Calculated properties

We ran DFT (PBE) on Ti3Co2Ni2Si5 in Pmm2 (+1% biaxial strain in the (001) plane) and found that its unit-cell parameter a is 3.870 Å, its lattice constant b is 3.937 Å, its cell length c is 11.27 Å, its density ρ is 5.019 g cm⁻³, its mean distance to the closest neighbouring atom is 2.378 Å and its shortest center-to-vertex distance in the Ti coordination polyhedron is 2.365 Å.

We ran DFT (PBEsol) on InSbNi2O6 in R3, no. 146 (-1% (0001) biaxial strain) and found that its unit-cell parameter a is 5.152 Å, its cell length c is 14.14 Å, its density ρ is 6.895 g cm⁻³, its mean distance to the closest neighbouring atom is 2.010 Å, its shortest center-to-vertex distance in the In coordination polyhedron is 2.109 Å and its first-shell In bond distance (max.) is 2.260 Å. As measured, unstrained InSbNi2O6 (trigonal corundum-related Ni3TeO6 type, R3) has a = 5.217, c = 14.017 Å (295 K, hexagonal setting, X-ray powder diffraction).

We ran DFT (PBEsol) on YTiO3 in P3m1, no. 156 (external pressure of 10 GPa) and found that its unit-cell parameter a is 3.432 Å, its cell length c is 5.338 Å, its density ρ is 5.634 g cm⁻³, its mean distance to the closest neighbouring atom is 2.081 Å and its ⟨d⟩ from the Ti site to its 7 NNs is 2.164 Å.

When zinc-blende aluminum antimonide is calculated with DFT (r2SCAN), the unit-cell parameter a is 6.177 Å, the density ρ is 4.191 g cm⁻³, the mean distance to the closest neighbouring atom is 2.675 Å and the minimum Al–neighbor distance d_min is 2.675 Å. In the lab, it shows a = 6.136 Å (sphalerite, 298 K) and a density of 4.22 g/cm³ (zincblende).

When ordered In0.4Ga0.6As in I-4m2, no. 119 (uniaxial strain ∥ [110]: +0.75%) is calculated with DFT (PBEsol), the unit-cell parameter a is 4.130 Å, the cell length c is 29.16 Å, the density ρ is 5.433 g cm⁻³, the mean distance to the closest neighbouring atom is 2.501 Å, the shortest center-to-vertex distance in the Ga coordination polyhedron is 2.473 Å and the first-shell Ga bond distance (max.) is 2.480 Å.

When RbW2O6 in Fd-3m is calculated with DFT (LDA), the unit-cell parameter a is 10.24 Å, the density ρ is 6.797 g cm⁻³ and the mean distance to the closest neighbouring atom is 2.060 Å.

We ran DFT (PBE) on HfVCN in P4/mmm, no. 123 (-2% (001) biaxial strain) and found that its unit-cell parameter a is 3.094 Å, its cell length c is 4.346 Å, its density ρ is 10.20 g cm⁻³, its mean distance to the closest neighbouring atom is 2.173 Å, its shortest center-to-vertex distance in the C coordination polyhedron is 2.173 Å and its first-shell C bond distance (max.) is 2.188 Å.

When Ir2FeSr6O12 in C2/m, no. 12 is calculated with PBE+U, the unit-cell parameter a is 16.80 Å, the lattice constant b is 5.591 Å, the cell length c is 6.948 Å and the angle between the a and c axes of the conventional cell is 113.8 deg.

We ran DFT (PBEsol) on NiPt in R-3m (no spin) and found that its unit-cell parameter a is 2.674 Å, its cell length c is 25.11 Å, its density ρ is 16.26 g cm⁻³ and its mean distance to the closest neighbouring atom is 2.490 Å.

When ordered Mg0.25Zn0.75O in P3m1, no. 156 (-1% (11-20) biaxial strain) is calculated with DFT (PBEsol), the unit-cell parameter a is 3.236 Å, the cell length c is 10.26 Å, the density ρ is 5.023 g cm⁻³, the mean distance to the closest neighbouring atom is 1.968 Å, the shortest center-to-vertex distance in the Mg coordination polyhedron is 1.956 Å and the first-shell Mg bond distance (max.) is 1.978 Å.

We ran PBE+U on Cr2Rb2Sb2O7 in C2/m, no. 12 and found that its unit-cell parameter a is 10.09 Å, its lattice constant b is 6.279 Å, its cell length c is 8.497 Å and its angle between the a and c axes of the conventional cell is 91.40 deg.

We ran PBE+D3(BJ) on NbBiSe4 in P-6m2, no. 187 and found that its unit-cell parameter a is 3.565 Å, its cell length c is 13.04 Å, its density ρ is 7.145 g cm⁻³ and its mean distance to the closest neighbouring atom is 2.751 Å.

When Zn2CdMgO4 in Amm2, no. 38 (uniaxial strain ∥ [010]: -0.75%) is calculated with DFT (PBE), the unit-cell parameter a is 3.365 Å, the lattice constant b is 7.934 Å, the cell length c is 8.380 Å, the density ρ is 4.921 g cm⁻³, the mean distance to the closest neighbouring atom is 2.014 Å and the shortest center-to-vertex distance in the Cd coordination polyhedron is 2.147 Å.

We ran DFT (PBE) on La2O2Se (lanthanum oxyselenide) in P-3m1, no. 164 (-2% (0001) biaxial strain) and found that its unit-cell parameter a is 4.016 Å, its cell length c is 7.301 Å, its density ρ is 6.330 g cm⁻³, its mean distance to the closest neighbouring atom is 2.551 Å, its shortest center-to-vertex distance in the La coordination polyhedron is 2.407 Å and its first-shell La bond distance (max.) is 2.456 Å. Experiment gives unstrained La2O2Se (hexagonal La2O3 type, P-3m1) a = 4.07, c = 7.124 Å.

We ran DFT (PBEsol) on AlZr6Sb in C2/m, no. 12 (-2% (001) biaxial strain) and found that its unit-cell parameter a is 10.00 Å, its lattice constant b is 4.145 Å, its cell length c is 8.856 Å, its density ρ is 6.940 g cm⁻³, its mean distance to the closest neighbouring atom is 2.994 Å and its shortest center-to-vertex distance in the Sb coordination polyhedron is 3.066 Å.

We ran PBE+D3(BJ) on ordered WS0.25Se1.75 in Pm, no. 6 (-0.5% (001) biaxial strain) and found that its unit-cell parameter a is 5.624 Å, its lattice constant b is 3.248 Å, its cell length c is 12.75 Å, its density ρ is 9.410 g cm⁻³, its mean distance to the closest neighbouring atom is 2.500 Å and its shortest center-to-vertex distance in the W coordination polyhedron is 2.407 Å.